formula; symmetry; case; theory; result; experiment
Ca2Sn3O8; C2/m; -; r2SCAN meta-GGA; static dielectric constant ε_0 9.0; -
tetragonal MgCdSi2As4; I-4; -; HSE06 hybrid DFT; net magnetization 0.00 Bohr magnetons per atom; -
tetragonal LiYMo2O8(100) surface; I-4; -; r2SCAN meta-GGA; surface energy 0.88 J m-2; -
orthorhombic CsErCdTe3; Cmcm; -; r2SCAN+rVV10; "crystallographic density D_x 6.04 g/cm3; E_hull (compound itself excluded from the hull) -20 meV atom⁻¹"; density 6.016 g/cm³ (orthorhombic, X-ray density)
TbCdSn; P63/mmc; -; r2SCAN meta-GGA; "crystallographic density D_x 8.43 g/cm3; E_hull (compound itself excluded from the hull) 12 meV atom⁻¹; total DOS at the Fermi energy 0.17 per eV per atom"; -
orthorhombic Mn3FeGe2; Amm2; double counting: fixed, bands: r2scan, kelvin: 600, wavelength: 5000; r2SCAN+DMFT at 600 K with a fixed double counting; "E_g from paramagnetic DMFT optics 0.0 eV; reflectance at a wavelength of 5000 nm from dynamical mean-field theory 81 %; absorption coefficient at a wavelength of 5000 nm from dynamical mean-field theory 24.4 per μm; optical spectral weight ratio SW_DMFT/SW_band (0.5 eV cutoff) 52 %; share of incident solar energy absorbed by a flat surface in DMFT 44.7 %; visible light transmittance of a 10 nm metal film (DMFT) 27 %"; -
chalcopyrite AgGaSe2; I-42d; -; r2SCAN meta-GGA; "lattice thermal conductivity κ_a at 300 K from r2SCAN BTE calculations 0.85 W m-1 K-1; phonon thermal conductivity along b at 300 K from r²SCAN Boltzmann transport calculations 0.85 W m-1 K-1; c-axis κ_lat at 300 K from first-principles Boltzmann transport (r²SCAN) 0.75 W m-1 K-1; phonon mean free path at 50% cumulative lattice thermal conductivity at 300 K (BTE, r2SCAN) 7.9 nm; mean κ_lat at 300 K with no phonon–isotope scattering (r2SCAN phonon BTE) 0.82 W m-1 K-1; four-phonon scattering rate of heat-carrying phonons normalized to their total rate at 300 K (Boltzmann equation, r2SCAN functional) 35.5 %"; thermal conductivity 1.1 W/(m K) (single crystal, in the basal plane), thermal conductivity 1 W/(m K) (single crystal, along c)
InAlO3; P63/mmc; temperature: 300, mass of: Al, mass: 114.8; Boltzmann equation in r2SCAN, with Al's mass set to 114.8; "orientation-averaged phonon thermal conductivity at 300 K from the Boltzmann transport equation using r²SCAN and a modified mass for one element 31.52 W m-1 K-1; largest eigenvalue of κ_lat (r2SCAN, phonon BTE, T = 300 K, one element's mass altered) 32.16 W m-1 K-1; minimum over directions of the lattice thermal conductivity κ_l at 300 K from r2SCAN Boltzmann transport with mass substitution on one element 30.25 W m-1 K-1; κ_lat anisotropy ratio (max/min) at 300 K from the r2SCAN phonon BTE with mass substitution on a single element 1.06; isotopically pure average lattice thermal conductivity at 300 K (r2SCAN, BTE, one element's mass changed) 31.55 W m-1 K-1; mean fractional linewidth ⟨Γ/ω⟩ at T = 300 K from the phonon BTE (r2SCAN, one element assigned a different mass) 1.30 %"; -
jeppeite (K2Ti6O13); C2/m; -; r2SCANh; volume 12.6 Å³ per atom; volume 12.73 Å³/atom (diffraction)
rhombohedral CsBaBr3; R3c; -; r2SCAN+rVV10; formation energy -2.28 eV/atom; -
orthorhombic MgZr2O5; Cmcm; -; r2SCAN meta-GGA; lattice thermal conductivity along the most conductive direction at 600 K (BTE, r2SCAN) 5.08 W m-1 K-1; -
tetragonal HfTa4Re5; P4/mmm; -; r2SCAN meta-GGA; net magnetization 0.00 Bohr magnetons per atom; -